Simulation summary

1. alpha-Bi, Sn on a lattice site (Sn_Bi), 12.5% Sn: DFT (LDA) density of states within about 0.4 eV of the Fermi level 0.395 states/eV per atom
2. trigonal ordered InSe0.5S0.5 in P3m1, #156, two-dimensional crystal, 2 layers: PBE+D3(BJ) (remark: doubtful) electron affinity 4.52 eV
3. AuSbTe2 in R3m, (11-20) surface, 6.2 Å film: RPBE work function 4.61 eV
4. ZrTiSi2 in Pmc21, (010) surface, 15.4 Å film: PET-MAD-S 1.6 (machine-learned potential) surface energy 2.38 J/m²
5. β-GaS, two-dimensional crystal, 1 layer: optB88-vdW ionization potential 6.38 eV [measured: GaS (P63/mmc): ionisation energy = 6.5 eV]
6. Li2CuO2 in Immm: DFT-PBEsol volume 9.7 Å³ per atom [measured: volume = 9.85 Å³/atom (diffraction)]
7. rock-salt TaC in Fm-3m, #225: r2SCAN+D3(BJ) volume 11.0 Å³ per atom [measured: volume = 11.04 Å³/atom (diffraction)]
8. orthorhombic BiCrS2Br2 in Pmm2, #25, two-dimensional crystal, 1 layer: DFT-r2SCAN net magnetic moment 0.50 μB per atom